DFT results

Q: What does Boltzmann equation in the hybrid HSE06 give for Sr$_{2}$BiScO$_{6}$ in P2$_{1}$/c?
A: The ratio of coherences' conductivity κ$_{C}$ to total lattice thermal conductivity at room temperature (Boltzmann equation, HSE06) is 11.46 %, the κ$_{L}$ anisotropy (max/min) at room temperature from the HSE06 phonon BTE is 1.09, the κ$_{L}$ along the lowest-κ$_{L}$ direction (HSE06, 300 K) is 3.59 W/(m·K), the avg. phonon linewidth/frequency (300 K, BTE, HSE06) is 2.84 % and the HSE06-BTE ⟨κ$_{l}$⟩ at room temperature is 3.75 W/(m·K).

Q: What does G₀W₀@r²SCAN (with r²SCAN's spin-orbit coupling added) give for InGeSe3 in R-3?
A: The calculated min. direct gap (G0W0, incl. SOC) is 1.86 eV and the calculated offset of the smallest direct gap above the band gap in G0W0 with SOC is 0.28 eV.

Q: What does r²SCANh give for zinc gallate spinel?
A: The clamped-ion dielectric permittivity ε(∞) is 3.67, the lowest zone-center optical phonon frequency is 136 1/cm and the highest zone-centre phonon wavenumber with the longitudinal-optical (LO) correction is 725 1/cm.
As measured, ZnGa2O4 (Fd-3m) has an electronic permittivity of 3.78 (single crystal, infrared ellipsometry).

Task: estimate the r²SCAN, from the Fermi surface result for Al₃MgNa in I4̄m2, No. 119.
Answer: mean plasma energy ħω_p 5.27 eV